* weberite-type Na2Te2O7: G0W0 from r2SCAN theoretical band gap by G0W0 3.54 eV
* Ba2ZnO3 [C2/c]: r²SCAN formation energy -2.5 eV per atom
* MgInF5 [C2/c]: r2SCAN+rVV10 net magnetic moment 0.0 μB per atom
* HfNi2 [I4/mmm]: r²SCAN formation energy -0.4 eV per atom
* Pt15Sc16RuO56 [R-3m]: r²SCAN (remark: the magnetic order is undecided) net magnetic moment 0.0 μB per atom
* NbSb3O8 [P1], Sn on Sb's site: the study of a defect (r2SCAN, against HSE06's band edges) defect's formation energy in mid-gap, under the growth that favours it 1.59 eV
* Sc6Pt5 [I4/mmm], (001) surface: r2SCAN+rVV10 work function 3.8 eV
* Zn3Mn9O16 [P-4m2]: HSE theoretical band gap 2.8 eV
* GdCu4In [F-43m], (211) surface: r²SCAN surface energy 1.6 J/m²
* chalcopyrite-type ZnSnSb2: r2SCAN+rVV10 volume 31 Å³ per atom
* Ce2NiRu [P21/c], (100) surface, no spin: r²SCAN surface energy 1.0 J/m²
* Ca3Ga3Si2 [Cmcm]: r²SCAN mean energy of a set of vacancies 0.67 eV
* SrAl2SiO3N2 [P212121]: r²SCAN shear modulus 57 GPa, Young's modulus 150 GPa
* BaIn4 [I4/mmm]: r2SCAN+rVV10 density 6.68 g/cm³, energy above competing phases -52 meV/atom, cohesive energy 3.08 eV/atom, states at Fermi level 0.19 per eV per atom
* ThFe2Co3 [Cmmm], (110) surface: the study of a molecule's splitting in DFT (r2SCAN, on a path from the gas that only a learned potential relaxed) (remark: on the Co side of (110)) barrier to splitting gaseous H2 in r2SCAN 0 eV
* chalcopyrite AgGaSe2: r2SCANh theoretical least direct gap 1.46 eV, theoretical band gap with spin-orbit coupling 1.41 eV, density 5.62 g/cm³, energy above competing phases -55 meV/atom [experiment: band gap = 1.8 eV (powder, optical band gap), density = 5.84 g/cm³ (chalcopyrite, X-ray)]